{"compound": "SnZr3CGe3", "space_group": "P3m1, No. 156", "method": "HSE", "remark": "without LO-TO splitting", "highest optical phonon frequency at Γ [cm^-1]": 668}
{"compound": "InAlN2", "space_group": "R3m", "system": "+1.6% biaxial strain in the (10-10) plane", "method": "GGA-PBEsol", "remark": "without LO-TO splitting", "highest optical phonon frequency at Γ [cm^-1]": 689}
{"compound": "chalcopyrite ZnGeSb2", "system": "ε_biax = -3% in the (001) plane", "method": "GGA-PBEsol", "remark": "without LO-TO splitting", "highest optical phonon frequency at Γ [cm^-1]": 228}
{"compound": "ZnWS4", "space_group": "C2/c, No. 15", "method": "rVV10", "remark": "without LO-TO splitting", "highest optical phonon frequency at Γ [cm^-1]": 428}
{"compound": "K4H2ClBr", "space_group": "P2/m, No. 10", "method": "GGA-PBEsol", "remark": "without LO-TO splitting", "highest optical phonon frequency at Γ [cm^-1]": 602}
{"compound": "In2Te5 (diindium pentatelluride)", "space_group": "I4/m, No. 87", "system": "ε_biax = -1.5% in the (001) plane", "method": "r²SCAN", "remark": "without LO-TO splitting", "highest optical phonon frequency at Γ [cm^-1]": 192}
{"compound": "YCd2", "space_group": "P6/mmm, No. 191", "method": "HSE", "remark": "without LO-TO splitting", "highest optical phonon frequency at Γ [cm^-1]": 154}
{"compound": "γ-tellurium dioxide", "system": "under uniaxial strain of -3.6% in the [100] direction, other dimensions fixed", "method": "GGA-PBEsol", "remark": "without LO-TO splitting", "highest optical phonon frequency at Γ [cm^-1]": 779, "observed": "unstrained TeO2 (P43212): highest zone-centre phonon 786 cm⁻¹ (single crystal, 85 K, Raman scattering)"}